{"compound": "monoclinic V5Se2S2", "space_group": "C2/m", "method": "DFT (PBEsol)", "atomic volume [Å^3/atom]": 14.4}
{"compound": "cubic RuTaLiSi", "space_group": "F-43m", "method": "SevenNet-0 (machine-learned potential)", "atomic volume [Å^3/atom]": 14.0}
{"compound": "monoclinic TaSc2B2", "space_group": "C2/c", "method": "PET-OMat-S (machine-learned potential)", "atomic volume [Å^3/atom]": 16.4}
{"compound": "rhombohedral ZnRh4Hf2Sc", "space_group": "R-3m", "method": "r2SCAN meta-GGA", "atomic volume [Å^3/atom]": 16.0}
{"compound": "monoclinic Ga3InAl2As2Sb4", "space_group": "C2", "method": "SevenNet-l3i5 (machine-learned potential)", "atomic volume [Å^3/atom]": 23.3}
{"compound": "orthorhombic Ir7Co5", "space_group": "Cmmm", "method": "HSEsol", "remark": "doubtful: the cell isn't fully relaxed", "atomic volume [Å^3/atom]": 13.0}
{"compound": "monoclinic B8C4SeS3", "space_group": "C2", "method": "HSE06 hybrid DFT", "atomic volume [Å^3/atom]": 9.0}
{"compound": "Sc5PSe4", "space_group": "I4/m", "method": "PET-OMAD-S (machine-learned potential)", "atomic volume [Å^3/atom]": 19.4}
{"compound": "trigonal Ir2Ba4O9", "space_group": "P-3m1", "method": "MACE-MPA-0 (machine-learned potential)", "atomic volume [Å^3/atom]": 17.0}
{"compound": "tetragonal Ti3Ge2", "space_group": "P4/mbm", "method": "DFT (PBEsol)", "atomic volume [Å^3/atom]": 15.6}
{"compound": "orthorhombic inverse perovskite Sr3SiO", "method": "DFT (PBEsol)", "atomic volume [Å^3/atom]": 24.9, "experiment": "volume 25.54 Å³/atom (diffraction)"}
{"compound": "AgZnTe2", "space_group": "I-42d", "method": "r2SCAN meta-GGA", "atomic volume [Å^3/atom]": 29.7}
{"compound": "rhombohedral Ru3CrTa2", "space_group": "R-3m", "method": "r2SCAN meta-GGA", "atomic volume [Å^3/atom]": 14.9}
{"compound": "CaPb2Te3", "space_group": "Immm", "method": "DFT (PBEsol)", "atomic volume [Å^3/atom]": 32.9}
{"compound": "MnCo5Zn2", "space_group": "I4/mmm", "method": "DFT (PBEsol)", "atomic volume [Å^3/atom]": 11.1}
{"compound": "BaAg4", "space_group": "Fmmm", "method": "DFT (PBEsol)", "atomic volume [Å^3/atom]": 23.8}
{"compound": "monoclinic Ta3Hf4C7", "space_group": "C2/m", "method": "PET-MAD-S 1.6 (machine-learned potential)", "atomic volume [Å^3/atom]": 11.8}
{"compound": "triclinic Al3Co8Si5", "space_group": "P1", "method": "PET-OMat-S (machine-learned potential)", "atomic volume [Å^3/atom]": 11.3}
{"compound": "Cu2TiSe3", "space_group": "Cm", "method": "r2SCAN meta-GGA", "atomic volume [Å^3/atom]": 21.8}
{"compound": "orthorhombic Al2CuAg2", "space_group": "Imm2", "method": "DFT (PBEsol)", "atomic volume [Å^3/atom]": 15.1}
{"compound": "orthorhombic Sc7ZrSi", "space_group": "Fmm2", "method": "r2SCAN meta-GGA", "atomic volume [Å^3/atom]": 22.6}
{"compound": "orthorhombic ScY3Ge8", "space_group": "C222", "method": "MACE-MPA-0 (machine-learned potential)", "atomic volume [Å^3/atom]": 21.4}
{"compound": "orthorhombic Al5As3Se3", "space_group": "Pmm2", "method": "WC", "atomic volume [Å^3/atom]": 23.9}
{"compound": "BaCuO4", "space_group": "P-1", "method": "DFT (PBEsol)", "atomic volume [Å^3/atom]": 14.1}